Computed values

Crystal, Space group, System, Functional, Remark, Result, measured
CrBa2O4, No. 139, -, r²SCAN, -, density of electronic states g(E) within roughly 0.2 eV on either side of the Fermi level 0.495 states/eV per atom; near-EF spin polarization 100 %; largest atomic spin magnetic moment 1.847 Bohr magnetons, -
ZrTi3N2, Amm2, -, rSCAN, doubtful: it includes the strain energy of another functional's geometry, formation enthalpy -1.43 eV/atom, -
InZn3Mg4, No. 123, -, HSE06, -, volume per atom 19.4 Å3/atom, -
CaSrNI, No. 164, -, r²SCAN+SOC, doubtful, hole effective mass mh* harmonically averaged over directions 4.609 m0, -
ZrHfSiP, No. 160, -, PET-OMat-S (machine-learned potential), -, compression modulus 123 GPa, -
AlIn2Ti3, No. 123, -, MACE-MPA-0 (machine-learned potential), -, volume per atom 18.1 Å3/atom, -
ZnWTa2, No. 123, -, PET-OMat-S (machine-learned potential), -, volume per atom 16.7 Å3/atom, -
Li5AgSb2O8, P-4, -, r²SCAN, -, Debye temperature from elastic constants 286.2 K, -
L12 Pd3Cr, No. 221, applied [110]–[001] shear of +4.5%, r²SCAN, not the ground state, calculated energy gap 0.00 eV, -
InSiTe3, P-31m, -, rVV10, without LO-TO splitting, ω_max(Γ) 455 cm⁻¹, -
FeCo5, P-62m, -, WC, doubtful: it includes the strain energy of another functional's geometry, "mixing enthalpy (reference states: Co and Fe, both in space group P63/mmc) 32.97 meV per atom", -
TaSi2, No. 63, -, r²SCAN+D3(BJ), -, volume per atom 14.7 Å3/atom, TaSi2 (P6422): volume 14.47 Å³/atom (diffraction)
AlPdHfLi, No. 216, -, MS2, -, volume per atom 15.5 Å3/atom, -
K3NaN4Cl2, Cm, -, PBEsol, -, formation enthalpy -0.84 eV/atom, -
Ge3O4, No. 14, -, optB88-vdW, -, calculated energy gap 2.85 eV, -
ZnLuPO, No. 166, -, SCAN+rVV10, -, conduction-band effective mass 0.33 m0, -
PdV2CaO8, No. 147, -, PBEsol, -, minimum optical phonon frequency ω_min at the Γ point (imaginary modes negative) -47.14 cm⁻¹; mean high-frequency relative permittivity 5.985; static refractive index n(0) averaged over directions 2.446, -
ilmenite-type SnCaO3, -, -1% uniaxial strain parallel to [11-20], r²SCAN+D3(BJ)-ATM, -, volume per atom 13.2 Å3/atom, unstrained SnCaO3 (R-3): volume 13.29 Å³/atom (diffraction)
KCsH4N2, No. 6, -, PBEsol, -, volume per atom 16.0 Å3/atom, -
B2 RuTi, -, applied [001]–[110] shear of +4.5%, PBEsol, -, minimum optical phonon frequency ω_min at the Γ point (imaginary modes negative) 217.7 cm⁻¹, -
8H-ZnS, -, "biaxial ε∥ = -2.4%, (10-10) plane", MACE-MPA-0 (machine-learned potential), -, volume per atom 19.7 Å3/atom, "unstrained ZnS (8-layer polytype, P63mc): volume 19.71 Å³/atom (diffraction)"
CdSrF4, No. 88, -, r²SCAN, -, G_Hill 28.63 GPa; E_VRH 74.21 GPa; second-order elastic constant C11 135.0 GPa; second-order elastic constant C12 43.10 GPa; second-order elastic constant C13 28.15 GPa, -
Eu2O2Se, No. 164, -, PBEsol, -, minimum optical phonon frequency ω_min at the Γ point (imaginary modes negative) 97.50 cm⁻¹, -
ordered Ge0.5Si0.5O2, No. 65, "biaxial ε∥ = -2%, (001) plane", r²SCAN, -, strain energy per atom 11.83 meV per atom; direction-averaged in-plane stress σip (positive for tension) -10.94 GPa, -
Ti4NiAg, P4/mmm, -, PET-OMat-S (machine-learned potential), -, G_Hill 55.66 GPa; E_VRH 144.7 GPa; second-order elastic constant C11 194.5 GPa; second-order elastic constant C12 65.75 GPa; second-order elastic constant C13 100.1 GPa; second-order elastic constant C33 162.3 GPa, -
C5N4, No. 161, under 1.5 GPa pressure, HSE06+D3, without LO-TO splitting, ω_max(Γ) 2458 cm⁻¹, -
Al3BN2P2, No. 115, -, r²SCAN, -, lattice constant a 3.320 Å; lattice parameter c 9.325 Å; theoretical density 2.937 g/cm^3; ⟨dNN⟩ 1.956 Å, -
Rh3Ta4, No. 191, -, PBEsol, -, compression modulus 257 GPa, -
CdAs2, I4122, -, HSE06, -, calculated energy gap 0.92 eV, "band gap 1.0 eV (approximate value, crystalline)"
Hg3MgS2Se2, No. 42, -, HSE06, -, calculated Eg (direct) 1.001 eV, -
AlB, No. 166, -, HSE06, -, density of electronic states g(E) within roughly 0.2 eV on either side of the Fermi level 0.174 states/eV per atom; avg. Fermi velocity vF 14.44 10⁵ m/s, -
Cd4SSe2Te, No. 123, -, r²SCAN, -, formation enthalpy -0.58 eV/atom, -